Computed values

Task: estimate the MACE-MPA-0 (machine-learned potential) result for TaCoIr2 (I-4m2).
Answer: shear modulus (Hill average) 143.8 GPa, Young's modulus (Hill average) 367.6 GPa, elastic constant C11 426.9 GPa, elastic constant C12 235.0 GPa, elastic constant C13 188.6 GPa and elastic constant C33 414.4 GPa

Task: estimate the PET-OMat-S (machine-learned potential) result for orthorhombic Fe2PbRh4Sn (Cmmm, no. 65).
Answer: shear modulus (Hill average) 55.95 GPa, Young's modulus (Hill average) 149.5 GPa, highest zone-centre vibration of the computed cell 211.5 cm⁻¹, energy of mixing from FeRh2Sn and FeRh2Pb in the I4/mmm structure 0.963 meV/atom, Poisson's ratio (Hill average) 0.336 and longitudinal speed of sound in a polycrystal 4.486 km/s

Task: estimate the SevenNet-0 (machine-learned potential) result for rhombohedral AlHf2N (R-3m, no. 166).
Answer: shear modulus (Hill average) 51.07 GPa, Young's modulus (Hill average) 138.0 GPa, elastic constant C11 226.3 GPa, elastic constant C12 111.5 GPa, elastic constant C13 122.7 GPa and elastic constant C33 220.8 GPa

Q: What does MACE-MPA-0 (machine-learned potential) give for hexagonal AsHfNbP (P-6m2, no. 187)?
A: The shear modulus (Hill average) is 80.68 GPa, the Young's modulus (Hill average) is 204.5 GPa, the elastic constant C11 is 208.9 GPa, the elastic constant C12 is 82.08 GPa, the elastic constant C13 is 126.5 GPa and the elastic constant C33 is 262.4 GPa.

Task: estimate the PET-OMAD-S (machine-learned potential) result for hexagonal Al2Bi2Sr (P63/mmc, no. 194).
Answer: shear modulus (Hill average) 23.31 GPa, Young's modulus (Hill average) 58.08 GPa, elastic constant C11 69.96 GPa, elastic constant C12 24.70 GPa, elastic constant C13 24.00 GPa and elastic constant C33 58.67 GPa

Task: estimate the PET-OMat-S (machine-learned potential) result for tetragonal Al6NiPt4Rh (I4/mmm, no. 139).
Answer: shear modulus (Hill average) 38.30 GPa, Young's modulus (Hill average) 105.3 GPa, elastic constant C11 219.8 GPa, elastic constant C12 110.5 GPa, elastic constant C13 137.6 GPa and elastic constant C33 131.9 GPa

Q: What does PBEsol give for cubic calcium difluoride (Fm-3m, no. 225) (relaxed from the fluorite structure)?
A: The shear modulus (Hill average) is 42.19 GPa, the Young's modulus (Hill average) is 108.9 GPa, the elastic constant C11 is 166.6 GPa, the elastic constant C12 is 46.84 GPa and the elastic constant C44 is 33.28 GPa.
In experiments on it, the shear modulus is 43.1 GPa (273.1 K, Hill average of single-crystal constants), the Young's modulus is 110 GPa, the C11 is 164.2 GPa (298 K, adiabatic), the C12 is 46 GPa (cubic, single crystal, 298 K) and the C44 is 33.8 GPa (298 K, ultrasonic pulse superposition).

Q: What does PET-OMat-S (machine-learned potential) give for BaAu2ZnGa (I-4m2)?
A: The shear modulus (Hill average) is 14.74 GPa, the Young's modulus (Hill average) is 40.51 GPa, the elastic constant C11 is 82.29 GPa, the elastic constant C12 is 42.52 GPa, the elastic constant C13 is 40.76 GPa and the elastic constant C33 is 70.21 GPa.

Task: estimate the PET-OMat-S (machine-learned potential) result for cubic AlNiRuTa (F-43m, no. 216).
Answer: shear modulus (Hill average) 36.21 GPa, Young's modulus (Hill average) 102.6 GPa, elastic constant C11 216.5 GPa, elastic constant C12 200.8 GPa, elastic constant C44 86.63 GPa and Poisson's ratio (Hill average) 0.417

Q: What does PET-OMat-S (machine-learned potential) give for cubic Fe4ScTi (F-43m, no. 216)?
A: The shear modulus (Hill average) is 70.48 GPa, the Young's modulus (Hill average) is 179.4 GPa, the elastic constant C11 is 208.7 GPa, the elastic constant C12 is 93.08 GPa, the elastic constant C44 is 80.45 GPa and the Poisson's ratio (Hill average) is 0.273.

Task: estimate the PBEsol result for orthorhombic AlAs3Ga2InSb (Amm2, no. 38).
Answer: shear modulus (Hill average) 32.11 GPa, Young's modulus (Hill average) 81.69 GPa, highest zone-centre vibration of the computed cell 320.4 cm⁻¹, energy of mixing from InGa2AlSb4 and InGa2AlAs4 in the Amm2 structure 38.99 meV/atom, Poisson's ratio (Hill average) 0.272 and Vickers hardness (empirical estimate) 4.849 GPa

Q: What does PBEsol give for tetragonal CaCdK2Sb2 (P-4m2, no. 115)?
A: The shear modulus (Hill average) is 13.26 GPa, the Young's modulus (Hill average) is 33.47 GPa, the elastic constant C11 is 48.62 GPa, the elastic constant C12 is 10.69 GPa and the elastic constant C13 is 14.13 GPa.

Task: estimate the LDA result for tetragonal Al4As3P (P-4m2, no. 115).
Answer: shear modulus (Hill average) 43.13 GPa, Young's modulus (Hill average) 109.4 GPa, elastic constant C11 145.1 GPa, elastic constant C12 32.06 GPa and elastic constant C13 59.35 GPa

Q: What does SevenNet-l3i5 (machine-learned potential) give for cubic CHf4O3 (Pm-3m, no. 221)?
A: The shear modulus (Hill average) is 65.30 GPa, the Young's modulus (Hill average) is 183.4 GPa, the elastic constant C11 is 511.4 GPa, the elastic constant C12 is 221.9 GPa, the elastic constant C44 is 35.80 GPa and the Poisson's ratio (Hill average) is 0.404.

Task: estimate the rVV10 result for monoclinic GePdS2Se (C2/m, no. 12).
Answer: shear modulus (Hill average) 11.92 GPa, Young's modulus (Hill average) 31.56 GPa, highest zone-centre vibration of the computed cell 382.4 cm⁻¹ and Poisson's ratio (Hill average) 0.323

Task: estimate the MACE-MPA-0 (machine-learned potential) result for HfPd3Zn2 (P4/mmm).
Answer: shear modulus (Hill average) 36.07 GPa, Young's modulus (Hill average) 99.47 GPa, elastic constant C11 151.7 GPa, elastic constant C12 135.2 GPa, elastic constant C13 111.5 GPa and elastic constant C33 220.2 GPa

Task: estimate the PET-OMat-S (machine-learned potential) result for Ba2AuCuAl6 (R-3m).
Answer: shear modulus (Hill average) 20.34 GPa, Young's modulus (Hill average) 54.32 GPa, elastic constant C11 88.02 GPa, elastic constant C12 48.05 GPa, elastic constant C13 31.47 GPa and elastic constant C33 96.27 GPa

Task: estimate the PET-OMAD-S (machine-learned potential) result for hexagonal CInTiW (P-6m2, no. 187).
Answer: shear modulus (Hill average) 84.50 GPa, Young's modulus (Hill average) 215.1 GPa, elastic constant C11 266.0 GPa, elastic constant C12 99.96 GPa, elastic constant C13 106.7 GPa and elastic constant C33 260.2 GPa

Q: What does PET-OMAD-S (machine-learned potential) give for orthorhombic As2Ga2InN (Imm2, no. 44)?
A: The shear modulus (Hill average) is 38.36 GPa, the Young's modulus (Hill average) is 99.45 GPa, the Poisson's ratio (Hill average) is 0.296, the Vickers hardness (empirical estimate) is 5.793 GPa, the longitudinal speed of sound in a polycrystal is 4.775 km/s and the transverse speed of sound in a polycrystal is 2.570 km/s.

Task: estimate the PET-MAD-S 1.6 (machine-learned potential) result for SnSi4C5 (Imm2).
Answer: shear modulus (Hill average) 156.1 GPa, Young's modulus (Hill average) 369.2 GPa, highest zone-centre vibration of the computed cell 868.1 cm⁻¹, Poisson's ratio (Hill average) 0.182, Vickers hardness (empirical estimate) 23.58 GPa and longitudinal speed of sound in a polycrystal 9.726 km/s

Task: estimate the PET-OMat-S (machine-learned potential) result for Ta8Cd (I4/mmm).
Answer: shear modulus (Hill average) 51.95 GPa, Young's modulus (Hill average) 141.4 GPa, elastic constant C11 207.7 GPa, elastic constant C12 152.6 GPa, elastic constant C13 148.9 GPa and elastic constant C33 215.1 GPa

Q: What does PET-OMAD-S (machine-learned potential) give for orthorhombic Cd4S3Se2Sn (Imm2, no. 44)?
A: The shear modulus (Hill average) is 30.15 GPa, the Young's modulus (Hill average) is 79.02 GPa, the Poisson's ratio (Hill average) is 0.310, the longitudinal speed of sound in a polycrystal is 4.148 km/s, the transverse speed of sound in a polycrystal is 2.175 km/s and the elastic Debye temperature is 260.8 K.

Task: estimate the PET-OMat-S (machine-learned potential) result for monoclinic Cr5Mo (C2/m, no. 12).
Answer: shear modulus (Hill average) 108.5 GPa, Young's modulus (Hill average) 278.0 GPa, Poisson's ratio (Hill average) 0.280, longitudinal speed of sound in a polycrystal 6.676 km/s, transverse speed of sound in a polycrystal 3.688 km/s and elastic Debye temperature 529.4 K

Q: What does PET-OMAD-S (machine-learned potential) give for orthorhombic BaMgS2 (Pnma, no. 62)?
A: The shear modulus (Hill average) is 27.96 GPa, the Young's modulus (Hill average) is 68.83 GPa, the Poisson's ratio (Hill average) is 0.231, the longitudinal speed of sound in a polycrystal is 4.657 km/s, the transverse speed of sound in a polycrystal is 2.755 km/s and the elastic Debye temperature is 308.9 K.